Compound, Space group, Case, Functional, Remark, Result, experiment
ordered Ge0.5Si0.5O2, C222_1, uniaxial [001] strain of +2%, PBEsol, -, harmonic mean of the directional hole effective masses 2.610 mₑ; E_strain 0.420 meV per atom; applied uniaxial stress (σ > 0 for tension) 0.854 GPa, -
thortveitite-type Y2Si2O7, -, -, MACE-MPA-0 (machine-learned potential), -, V/N 13 Å³ per atom, "volume = 12.91 Å³/atom (100 K, diffraction)"
Ga2AlPAs2, P3m1, -, r2SCAN, doubtful: it includes the strain energy of another functional's geometry, formation energy from the elements -0.5 eV/atom, -
Ta2NbAl9, C2/m, -, PBEsol, doubtful: it includes the strain energy of another functional's geometry, formation energy from the elements -0.4 eV/atom, -